DFT results

1. Mg2CdZnSe2S2 (C2): DFT (r2SCAN) volume per atom 24 Å³/atom
2. YMnPb (P63/mmc): vdW-DF computed VBM–CBM gap 0.0 eV
3. thenardite-type Cd$_{2}$SiO$_{4}$: DD-r²SCANH computed smallest direct gap 4.583 eV
4. PbCdS$_{2}$ (R$\bar{3}$m): GW (G₀W₀@PBEsol) computed smallest direct gap 1.623 eV
5. GeS$_{2}$ (I$\bar{4}$2d): DFT (LDA) (remark: doubtful: it relaxed to a cell whose proportions differ from the given one's by over 8%) volume per atom 22 Å³/atom [observed: volume 22.88 Å³/atom (diffraction)]
6. Ni$_{3}$S (Cmcm): hybrid DFT (HSE06) lowest zone-centre optic mode frequency (negative when imaginary) 95.21 1/cm
7. Ta$_{8}$AlGaGe$_{2}$ (P422), -2.4% biaxial strain parallel to (001): DFT (r2SCAN) average DOS within approximately ±0.4 eV of the Fermi level 0.518 states/eV per atom, E$_{strain}$ 21.70 meV atom⁻¹, half-trace of the in-plane stress tensor (compression negative) -8.633 GPa
8. Fe$_{2}$Zn$_{3}$ (P$\bar{3}$m1): WC net spin moment 0.8 μB per atom
9. Ti3TaSi2 (Cmmm): DFT (PBEsol) bulk modulus B 157 GPa
10. antifluorite Mg$_{2}$Si, -2% biaxial strain parallel to (111): PBEsol+D3(BJ) lowest zone-centre optic mode frequency (negative when imaginary) 295.4 1/cm
11. SbRhF$_{6}$ (R$\bar{3}$): r²SCAN0+SOC computed VBM–CBM gap 4.5 eV
12. eta-AuSn$_{4}$ (Ccce), -1.6% biaxial strain parallel to (010): hybrid DFT (HSE06) computed VBM–CBM gap 0.0 eV
13. YPSe$_{4}$ (P$\bar{1}$), external pressure of 1 GPa: HSEsol computed smallest direct gap 2.028 eV
14. Ti$_{4}$ZnPt (Cmmm): SevenNet-l3i5 (machine-learned potential) maximum zone-centre vibrational frequency of the computational cell 251.2 1/cm, alloy formation enthalpy from the I4/mmm parent compounds Ti$_{2}$Pt and Ti$_{2}$Zn 20.04 meV atom⁻¹
15. MgHgTe$_{2}$ (Pmn2$_{1}$): TASK hole conductivity effective mass (directional harmonic mean) 0.296 m_0
16. WMn$_{2}$Si (Fm$\bar{3}$m): N12-SX average DOS within approximately ±0.2 eV of the Fermi level 0.093 states/eV per atom
17. Ru$_{2}$W$_{3}$C$_{2}$N$_{3}$ (P$\bar{6}$m2): DFT (PBEsol) net spin moment 0.0 μB per atom
18. SrMg$_{2}$P$_{2}$ (P$\bar{3}$m1): PET-OMAD-S (machine-learned potential) c$_{44}$ 47.60 GPa, Poisson's ratio (Hill) 0.202, longitudinal sound velocity v$_{l}$ (polycrystalline) 6.082 km s⁻¹, transverse wave speed c$_{T}$ in a polycrystalline solid 3.716 km s⁻¹, Debye temperature Θ$_{D}$ from the average sound velocity 431.3 K
19. ZrNbZn6 (P4/mmm): DFT (r2SCAN) density 7.665 g/cc, avg. NN distance r$_{NN}$ 2.770 angstrom, a-axis length 3.968 angstrom, cell length c 7.933 angstrom, mean Zr-site bond distance (CN = 12) 2.837 angstrom
20. In$_{3}$Sc$_{2}$Os (P4/mmm): rev-vdW-DF2 average DOS within approximately ±0.2 eV of the Fermi level 0.505 states/eV per atom
21. Ge3Sn6C (R3m): GAM average DOS within approximately ±0.2 eV of the Fermi level 0.164 states/eV per atom
22. RbPtO6I (P312), -1.6% biaxial strain in the (11-20) plane: N12-SX computed VBM–CBM gap 3.9 eV
23. ScNi$_{4}$Ga (F$\bar{4}$3m): HISS average DOS within approximately ±0.2 eV of the Fermi level 0.473 states/eV per atom
24. Ge$_{11}$C$_{5}$ (P3m1): PET-MAD-S 1.6 (machine-learned potential) E$_{form}$ 1.0 eV per atom
25. Mg$_{2}$Sc$_{2}$Pt$_{3}$ (R$\bar{3}$m): DFT (r2SCAN) resistivity ρ at 300 K 16 μΩ cm
26. WCl$_{6}$ (R$\bar{3}$), external pressure of 8 GPa: HSE06+D3 computed smallest direct gap 2.139 eV
27. Hf$_{2}$Si$_{3}$C$_{5}$ (I$\bar{4}$m2): MACE-MPA-0 (machine-learned potential) volume per atom 13 Å³/atom
28. monoclinic NiP2 (C2/c), +3% biaxial strain in the (010) plane: M06-SX (remark: doubtful: the k-points may have missed a band edge, or a crossing of bands) computed smallest direct gap 2.059 eV [observed: unstrained NiP2 (C2/c): optical gap 0.73 eV (300 K, direct)]
29. MoN (P6$_{3}$/mmc), -0.5% uniaxial strain parallel to [0001]: MACE-MPA-0 (machine-learned potential) E$_{strain}$ 0.575 meV atom⁻¹, tension-positive uniaxial stress -3.721 GPa
30. Au$_{2}$SnS$_{3}$ (Cc): vdW-DF3-opt1 E$_{form}$ -0.2 eV per atom
31. Hf$_{2}$ZrSSe$_{5}$ (Cm): PET-OMAD-S+D3(BJ) (machine-learned potential) arithmetic mean of the Voigt and Reuss shear moduli 32.40 GPa, E$_{Hill}$ 77.95 GPa, maximum zone-centre vibrational frequency of the computational cell 298.9 1/cm, alloy formation enthalpy from the P31m parent compounds Zr$_{3}$SSe$_{5}$ and Hf$_{3}$SSe$_{5}$ 0.668 meV atom⁻¹, Poisson's ratio (Hill) 0.203
32. SrAgSi$_{3}$ (I4mm): WC average DOS within approximately ±0.2 eV of the Fermi level 0.232 states/eV per atom